Calculated properties

Within r²SCAN+rVV10, tetragonal BiOBr (P4/nmm) is found to have a volume of 20.9 Å³/atom. Experiment gives it a volume of 20.64 Å³/atom (diffraction).
Cs$_{2}$YNi$_{4}$Ge$_{4}$ (#139) was studied in r²SCAN+rVV10, where its net magnetic moment equals 0.00 μB/atom.
Within DFT (r2SCAN), K2PdSe2 (Immm) is found to have a density of 4.20 g/cm³, an energy above competing phases of -54 meV/atom and a cohesive energy of 3.23 eV/atom.
Ra$_{2}$Ba$_{2}$O(O$_{2}$)$_{3}$ (#51) was studied in r²SCAN+rVV10, where its formation energy equals -2.21 eV/atom.
γ-molybdenum monocarbide (#187) was studied in DFT-LDA, where its bulk modulus equals 389 GPa.
Within r²SCAN+rVV10, Cs$_{3}$TiF$_{7}$ (#127) is found to have a density of 4.47 g/cm³, an energy above competing phases of -2 meV/atom and a cohesive energy of 4.70 eV/atom.
Within DFT (r2SCAN), SmRu$_{2}$Si$_{2}$(113) surface (#62) is found to have a work function of 4.15 eV.
Within DFT (r2SCAN), KCuHfSe$_{3}$(001) surface (#11) is found to have a surface energy of 0.33 J/m2.
RuIr$_{3}$ (#194) was studied in r²SCAN, harmonic, where its lowest optical phonon at Γ (negative if imaginary) by r2SCAN equals 97 cm⁻¹, its highest phonon at Γ without the LO shift by r2SCAN equals 225 cm⁻¹, its lowest phonon among the waves that double the cell (negative if imaginary) by r2SCAN equals 77 cm⁻¹, its most imaginary phonon (negative, or 0 if there is none) by r2SCAN equals 0 cm⁻¹, its top of the phonon spectrum by r2SCAN equals 235 cm⁻¹ and its mean phonon frequency by r2SCAN equals 156 cm⁻¹.
Within DFT (r2SCAN), TaFeAl (#63) is found to have a mean energy of a set of vacancies of 2.63 eV.
SrTa$_{2}$N$_{4}$(110) surface (#63) was studied in r²SCAN+rVV10 (remark: about 0.4 eV less on a face of like energy), where its semilocal electron affinity equals 3.71 eV and its semilocal ionisation energy equals 4.26 eV.
HgSnF$_{6}$ (#148) was studied in r²SCAN+rVV10, where its computed least direct gap equals 3.12 eV.